rock-salt NaCl | vdW-DF-cx | lattice parameter along the a axis 5.656 Å; vs observed: a = 5.64 Å (cubic)
LBO (LiB₃O₅) | PBE0 | lattice parameter along the a axis 8.412 Å | lattice parameter b 7.337 Å | c-axis lattice parameter 5.204 Å; vs observed: a = 8.478, b = 7.398, c = 5.22 Å (98 K, diffraction, on the paper's own axes)
rock-salt AgCl | r2SCANh | lattice parameter along the a axis 5.552 Å; vs observed: a = 5.545 Å (rock salt, 293 K)
Rb₂ZrF₆ (P-3m1) | r2SCAN0 | lattice parameter along the a axis 6.109 Å | c-axis lattice parameter 4.746 Å; vs observed: a = 6.16, c = 4.82 Å (diffraction)
YPtSb (F-43m) | MS2 | lattice parameter along the a axis 6.548 Å; vs observed: a = 6.538 Å (polycrystal, powder X-ray diffraction at room temperature)
orthorhombic SrHfO₃ (Pnma) | PBEsol | lattice parameter along the a axis 5.781 Å | lattice parameter b 8.127 Å | c-axis lattice parameter 5.738 Å; vs observed: a = 4.069 Å (perovskite, on the paper's own axes)
PdTe₂ (P-3m1) | optB86b-vdW | lattice parameter along the a axis 4.073 Å | c-axis lattice parameter 5.148 Å; vs observed: a = 4.037, c = 5.126 Å (Cd(OH)2 type, 293 K, X-ray powder diffraction)
A15 Mo3Ga (Pm-3n) | PBE | lattice parameter along the a axis 4.966 Å; vs observed: a = 4.943 Å (β-W type)
rhombohedral BiFeO3 (R3c) | rev-vdW-DF2 | lattice parameter along the a axis 5.586 Å | c-axis lattice parameter 13.761 Å; vs observed: a = 5.564, c = 13.835 Å (296 K, diffraction)
pseudowollastonite-type SrSiO₃ | r2SCANh | lattice parameter along the a axis 12.324 Å | lattice parameter b 7.141 Å | c-axis lattice parameter 10.873 Å | angle between the a and c axes 111.60 deg; vs observed: a = 12.305, b = 7.129, c = 10.861 Å (single crystal, single-crystal diffraction, on the paper's own axes)
PbBi2S4 (Pnma) | PBE (remark: it relaxed far from the starting structure) | lattice parameter along the a axis 12.403 Å | lattice parameter b 4.065 Å | c-axis lattice parameter 14.918 Å; vs observed: a = 11.79, b = 14.59, c = 4.1 Å (orthorhombic galenobismutite, Pnam, Pnam setting, X-ray diffraction, on the paper's own axes)
cubic Sc₂O₃ (Ia-3) | PBE | lattice parameter along the a axis 9.893 Å; vs observed: a = 9.845 Å (cubic)